Simulation summary

- rhombohedral Pb2SeS [No. 166]: r2SCAN average volume per atom 28 Å³/atom
- cubic NiSbSe [No. 198]: r2SCAN average volume per atom 19 Å³/atom [experiment: volume = 18.79 Å³/atom (diffraction)]
- BaBiAs2 [C2/m]: r2SCAN+rVV10 average volume per atom 31 Å³/atom
- m-lanthanum orthovanadate: HSE06+D3 average volume per atom 13 Å³/atom [experiment: volume = 13.90 Å³/atom (293 K, diffraction)]
- tetragonal HfMn3Pd12 [No. 123]: r2SCAN average volume per atom 15 Å³/atom
- tetragonal Er2Ni2Cd [No. 127]: r2SCAN average volume per atom 19 Å³/atom
- orthorhombic HfSe5 [No. 63]: r2SCAN+rVV10 average volume per atom 26 Å³/atom
- beta-cadmium diphosphide [No. 96]: r2SCAN average volume per atom 23 Å³/atom [experiment: volume = 23.04 Å³/atom (diffraction)]
- monoclinic HfSnO4 [No. 13]: r2SCAN+U average volume per atom 12 Å³/atom
- Li2Cd5O5 [C2/m]: r2SCAN average volume per atom 13 Å³/atom
- monoclinic MnZr2O6 [No. 12]: r2SCAN+U average volume per atom 11 Å³/atom
- trigonal platinum(IV) sulfide [No. 164]: HSE06+D3 average volume per atom 17 Å³/atom [experiment: volume = 18.26 Å³/atom (diffraction)]